Simulation summary

| Compound | Space group | Case | Method | Remark | Highest zone-center phonon frequency [cm-1] | experimental value |
|---|---|---|---|---|---|---|
| Ga3 In1 Se4 | P3m1 | uniaxial strain ∥ [11-20]: +1.2% | PBE+D3(BJ) | without LO-TO splitting | 295 | - |
| Al2 Lu1 O6 Y1 | Imm2 | lattice fixed to that of LaYAl2O6 | DFT-r2SCAN | without LO-TO splitting | 714 | - |
| N2 Ni3 Pd3 Zn2 | P4mm | - | MACE-MPA-0 (machine-learned potential) | without LO-TO splitting | 643 | - |
| Ga1 Li1 O4 Si1 | C2/m | - | MACE-MPA-0 (machine-learned potential) | without LO-TO splitting | 936 | - |
| TiPtAl2 | Fm-3m | - | PET-OMat-S (machine-learned potential) | without LO-TO splitting | 317 | - |
| alpha-Mg | - | 8 GPa | SCAN | without LO-TO splitting | 324 | Mg (hcp, P63/mmc) at ambient pressure: highest zone-centre phonon = 7.23 THz (290 K, Γ3+ mode, from force-constant fit to measured phonon data) |
| 1T-PtSe2 | - | - | r²SCAN+rVV10 | doubtful: it relaxed to a cell whose proportions differ from the given one's by over 8%; without LO-TO splitting | 227 | - |
| Al1 N2 Y1 | P4/mmm | lattice fixed to that of ScAlN2 | PW91 | without LO-TO splitting | 762 | - |
| rock-salt ZrN | Fm-3m | +2% biaxial strain in the (001) plane | PET-OMAD-S (machine-learned potential) | without LO-TO splitting | 507 | - |
| W2Ta | P-3m1 | on the lattice of W2Mo | DFT-r2SCAN | without LO-TO splitting | 206 | - |
| antifluorite K2Se | Fm-3m | - | DFT (LDA) | without LO-TO splitting | 133 | - |
| Au1 Ni3 | R-3m | - | PET-OMat-S (machine-learned potential) | without LO-TO splitting | 273 | - |
| Ge1 Hf1 O4 | Cmmm | - | DFT-PBE | without LO-TO splitting | 774 | - |
| S5 Ta2 | Pmmn | - | DFT-PBEsol | without LO-TO splitting | 522 | - |
| Ni1 W2 | Fm-3m | - | DFT-r2SCAN | without LO-TO splitting | 181 | - |
| BN | P-6m2 | -2.4% biaxial strain in the (0001) plane, other dimensions held | GFN1-xTB (tight binding) | without LO-TO splitting | 1405 | unstrained BN (hexagonal, AA' stacking, P63/mmc): highest zone-centre phonon = 1366 cm⁻¹ (Raman spectroscopy) |
| Cr4 Mg1 S6 | R-3 | - | PET-OMat-S (machine-learned potential) | without LO-TO splitting | 358 | - |
| In3GaTeSe3 | Pm | - | PET-MAD-S 1.6+D3(BJ) (machine-learned potential) | without LO-TO splitting | 255 | - |
| cubic CaZrO3 | Pm-3m | - | DFT-PBEsol | without LO-TO splitting | 607 | - |
| Ca1 O6 Sn1 Zr2 | P4/mmm | - | MACE-MPA-0 (machine-learned potential) | without LO-TO splitting | 771 | - |
| La1 Lu1 N2 | P4/mmm | - | AM05 | without LO-TO splitting | 433 | - |
| Be4Se3S | P-43m | - | DFT-PBE | without LO-TO splitting | 613 | - |
| As1 Br1 Zn2 | R3m | - | vdW-DF | without LO-TO splitting | 235 | - |
| TaNb3C2N2 | Cm | - | PET-OMat-S (machine-learned potential) | without LO-TO splitting | 692 | - |